Crystal & Symmetry & System & expt. & Functional & Mean atomic volume [Å3/atom] \\
\hline
Ga2PN & P-4m2 & - & - & r2SCAN+D4 & 15.3 \\
Ag$_2$CuIn & I$\bar{4}$m2, No. 119 & - & - & DFT-PBE & 17.5 \\
ZnCdSeTe & Pmm2, No. 25 & - & - & PET-OMAD-S (machine-learned potential) & 28.0 \\
half-Heusler YNiBi & F-43m & - & - & DFT (LDA) & 21.1 \\
Ag & - & - & volume = 17.06 Å³/atom (diffraction) & DFT-PBEsol & 16.6 \\
TiMoC & P3m1 & - & - & PET-OMat-S (machine-learned potential) & 12.7 \\
wurtzite ZnO & P63mc & +2.4% biaxial strain in the (0001) plane & unstrained ZnO (P63mc): volume = 11.90 Å³/atom (298 K, diffraction) & PET-MAD-S 1.6 (machine-learned potential) & 12.1 \\
Ti$_3$WAl$_2$C$_2$ & P3m1, No. 156 & - & - & DFT-PBE & 13.7 \\
Ga$_4$NAs$_3$ & P$\bar{4}$3m, No. 215 & - & - & vdW-DF2 & 22.6 \\
Pt & - & at a pressure of 5 GPa & Pt (Fm-3m) at ambient pressure: volume = 15.09 Å³/atom (diffraction) & PET-OMAD-S (machine-learned potential) & 14.7 \\
antifluorite Na$_2$Se & - & - & volume = 26.31 Å³/atom (diffraction) & SevenNet-0 (machine-learned potential) & 27.2 \\
wurtzite CdSe & P63mc & - & volume = 28.05 Å³/atom (diffraction) & Stillinger-Weber (force field) & 27.7 \\
B2 YRh & - & - & volume = 19.77 Å³/atom (diffraction) & DFT (r2SCAN) & 19.9 \\
RbO$_3$F & R3m, No. 160 & - & - & DFT-PBEsol & 19.3 \\
6H-SiC & - & +1.6% equibiaxial strain in (11$\bar{2}$0) & unstrained SiC (6-layer polytype, P63mc): volume = 10.36 Å³/atom (diffraction) & DFT-PBEsol & 10.6 \\
Ta2VMoC2 & P3m1 & - & - & DFT-PBEsol & 12.5 \\
Mg3CdTe4 & P-43m & - & - & DFT-PBEsol & 33.6 \\
NaLi$_2$Sb & Fm$\bar{3}$m, No. 225 & - & - & DFT-PBEsol & 19.4 \\
ordered Sc$_{0.25}$In$_{0.75}$N & P3m1, No. 156 & - & - & DFT-PBEsol & 15.1 \\
NaIn & Fd$\bar{3}$m, No. 227 & - & volume = 24.63 Å³/atom (diffraction) & DFT (LDA) & 23.1 \\
delta-TiH2 & Fm-3m & - & volume = 7.25 Å³/atom (diffraction) & PW91 & 7.2 \\
TaTi$_3$C$_4$ & Pm$\bar{3}$m, No. 221 & - & - & PET-OMAD-S (machine-learned potential) & 10.2 \\
defect chalcopyrite HgAl$_2$S$_4$ & - & - & volume = 22.07 Å³/atom (diffraction) & DFT (LDA) & 21.3 \\
TaVN$_2$ & Pmm2, No. 25 & - & - & DFT-PBE & 9.8 \\